Simulation summary

With r2SCAN meta-GGA, we obtain for FO₅TiTlW [Ima2, orthorhombic] a formation energy of -2.57 eV/atom.
Calculations on Ni2GeO4 [Fd-3m] with r2SCAN meta-GGA yield a formation energy of -1.50 eV/atom.
With r2SCAN meta-GGA, we obtain for Ag₁₀Al₂Ca [Fmmm, orthorhombic] a formation energy of -0.11 eV/atom.
Calculations on HfNTa [P3̄m1, trigonal] with r2SCAN meta-GGA yield a formation energy of -1.19 eV/atom.
Calculations on AgZn2InO4 [I-42m] with r2SCAN meta-GGA yield a formation energy of -1.28 eV/atom.
Calculations on Sc₃Sn₇ [Cmmm, orthorhombic] with r2SCAN meta-GGA yield a formation energy of -0.38 eV/atom.
Calculations on BaRh6Si4 [P-6m2] with r2SCAN meta-GGA yield a formation energy of -0.83 eV/atom.
Calculations on Zn2TiO4 [C2/m] with HSE06 hybrid DFT yield a formation energy of -2.19 eV/atom. Experiment gives Zn2TiO4 (Fd-3m) a formation enthalpy of -1650 kJ/mol, or -2.443 eV/atom (298 K, experimental value quoted from Kubaschewski's tables).
With r2SCAN meta-GGA, we obtain for F₅LiNi₂ [Cmcm, orthorhombic] a formation energy of -2.42 eV/atom.
Calculations on CdF₆Zr [R3̄, rhombohedral] (treated as non-magnetic) with r2SCAN+rVV10 yield a formation energy of -3.45 eV/atom.
With r2SCAN meta-GGA, we obtain for La2ZrO5 [C2/c] a formation energy of -3.72 eV/atom.
With r2SCAN+rVV10, we obtain for Ge₄S₃Te [Pmn2₁, orthorhombic] a formation energy of -0.12 eV/atom.
Calculations on CeIr3Si2 [Imma] with r2SCAN meta-GGA yield a formation energy of -1.02 eV/atom.
With r2SCAN meta-GGA, we obtain for AuCd₂Mg [I4/mmm, tetragonal] a formation energy of -0.23 eV/atom.
With r2SCAN+rVV10, we obtain for As₂Gd₃Te [P3̄m1, trigonal] a formation energy of -1.77 eV/atom.
Calculations on Al₂CaO₄ [P2₁/m, monoclinic] with r2SCAN meta-GGA yield a formation energy of -3.34 eV/atom. Measurements on Al2CaO4 (amorphous) find a formation enthalpy of -550 kcal/mol, or -3.41 eV/atom.